We ran PBEsol+SOC on TiSTe (R-3m) and found that its mean density of states in a window of roughly ±0.2 eV centred on E<sub>F</sub> is 0.450 states/eV per atom.
When Mg4IrPdGe2 (P-6m2) is calculated with r2SCAN+SOC, the mean density of states in a window of roughly ±0.2 eV centred on E<sub>F</sub> is 0.164 states/eV per atom.
We ran DFT (r2SCAN) on CoRh2Ir (I-4m2) and found that its atomic volume is 13 Å³/atom.
We ran DFT (PBEsol) on SnCdCuAgSe<sub>3</sub>S (P1) and found that its atomic volume is 25 Å³/atom.
We ran MACE-MPA-0 (machine-learned potential) on Bi<sub>2</sub>O<sub>2</sub>Se (Immm) and found that its atomic volume is 23 Å³/atom. Measurements on Bi2O2Se (I4/mmm) find a volume of 18.49 Å³/atom (diffraction).
We ran DFT (r2SCAN) on SnPdY<sub>2</sub> (Amm2) and found that its EPC constant λ is 0.314 and its electron MFP at 300 K is 5.155 nm.
When Zr2InN (P63/mmc) (+1% biaxial strain in the (11-20) plane) is calculated with DFT (r2SCAN) (remark: without LO-TO splitting), the highest Γ-point phonon frequency is 508 1/cm.
We ran DFT (LDA) on Bi<sub>4</sub>O<sub>7</sub> (P-1) and found that its atomic volume is 15 Å³/atom. In the lab, it shows a volume of 15.47 Å³/atom (diffraction).
When TaSi<sub>4</sub>C<sub>3</sub>Ge<sub>2</sub> (Cm) is calculated with HLE17, the mean density of states in a window of roughly ±0.2 eV centred on E<sub>F</sub> is 0.362 states/eV per atom.
When W3Te4 (P63/m) is calculated with DFT (LDA), the atomic volume is 23 Å³/atom.
We ran vdW-DF-cx on GaAg<sub>2</sub>Ca (R-3m) (remark: doubtful: it relaxed to a cell whose proportions differ from the given one's by over 8%) and found that its Debye temperature Θ<sub>D</sub> from the average sound velocity is 193.0 K.
We ran rVV10 on PbIn<sub>2</sub>GeTe<sub>2</sub> (Cm) and found that its minimum first-shell coordination distance d<sub>min</sub> of Ge is 2.678 angstrom and its d<sub>max</sub> from Ge to its first coordination shell is 2.758 angstrom.
When BaBi2S4 (R-3m) (on the lattice of SrBi2S4) is calculated with r2SCAN+rVV10 (remark: without LO-TO splitting), the highest Γ-point phonon frequency is 279 1/cm.
When PdRbKO<sub>2</sub> (C2/m) is calculated with DFT (PBEsol), the maximum phonon frequency at Γ (simulation cell) is 523.1 1/cm and the E<sub>mix</sub> (ref. Rb<sub>2</sub>PdO<sub>2</sub> and K<sub>2</sub>PdO<sub>2</sub>, both Immm) is 4.822 meV per atom.
When AlSc<sub>3</sub>N<sub>4</sub> (Cmmm) (biaxial ε<sub>∥</sub> = -1%, (001) plane) is calculated with M05-2X, the calculated minimum direct energy gap is 4.087 eV.
When Rb<sub>6</sub>OTe<sub>2</sub> (P-3m1) is calculated with r2SCAN+D3(BJ)-ATM, the static dielectric constant is 8.